arsenopyrite-type RhSb2, (001) face, 9.0 Å slab by HSE => computed band gap 0.0 eV
Co7Ti2, thin film exposing the (001) face, about 12 Å thick, with iridium in place of the outermost cobalt by PBEsol+DMFT => computed band gap 0.0 eV
Au3RbSi (R3m), (11-20) face, 10.2 Å slab by r²SCAN (remark: doubtful: so small a gap may close between the k-points) => computed band gap 0.1 eV
Ag2RhZr (I4/mmm), (100) face, 3.8 Å slab by HSEsol => computed band gap 0.0 eV
MgHg3S3Se (R3m), (11-20) surface, 6.3 Å film by HISS+SOC => computed band gap 2.4 eV
PtSe2 (R-3m), two-dimensional crystal, 3 layers thick by HSE12s => computed band gap 0.9 eV; vs lab value: PtSe2 (1T, P-3m1): band gap 1.95 eV (monolayer, film, scanning tunnelling spectroscopy)
RuRhCoAl (P3m1) by HSE => computed band gap 0.0 eV
Cd4SeTe4Zn (Cm), (010) face, 8.9 Å slab by HSE => computed band gap 2.2 eV
Ta2NbVN4 (P-6m2), (11-20) surface, 5.8 Å film by HSE (remark: doubtful) => computed band gap 0.0 eV
TiVSnS6 (R3) by DFT-LDA => computed band gap 0.0 eV
Ir3Sn4 (P-1) by BEEF-vdW => computed band gap 0.0 eV
Ge2NiSr (Cmmm), (100) face, 8.3 Å slab by HSEsol => computed band gap 0.0 eV
Ca2Ag (P-62m), (10-10) surface, 7.1 Å film by r2SCAN+SOC => computed band gap 0.0 eV
Au2NiZn (P4mm), (110) face, 4.0 Å slab by r2SCAN+rVV10 => computed band gap 0.0 eV
S3Zr2 (C2/m), (010) face, 10.7 Å slab by DFT-LDA => computed band gap 0.0 eV
MnMoNiPt (Pmmm) by GGA-PBEsol (remark: doubtful) => computed band gap 0.0 eV
CaCd2O6Te (R3) by WC => computed band gap 1.6 eV
zinc-blende GeSi by DFT-LDA => computed band gap 0.5 eV; vs lab value: Si0.5Ge0.5 (alloy, amorphous): optical gap 1.45 eV (film, hydrogenated a-Si,Ge:H, about 50 at.% Ge, glow discharge, Tauc plot)
BiBrCaS2 (C2/m) by r2SCAN-L => computed band gap 2.2 eV
ScHf5C6 (C2/m), (010) surface, 4.9 Å film by HSE => computed band gap 0.0 eV
perovskite SrHfS3 (Pnma), (100) surface, 7.0 Å film by HSE => computed band gap 3.0 eV
pyrite-type O2Pb, (001) face, 5.4 Å slab by r²SCAN => computed band gap 0.9 eV; vs lab value: bulk O2Pb (β, P42/mnm): optical gap 1.7 eV
CuNb2, thin film exposing the (001) face, approximately 9 Å thick by HSE => computed band gap 0.0 eV
Se4V3 (C2/m) by GGA-PBEsol => computed band gap 0.0 eV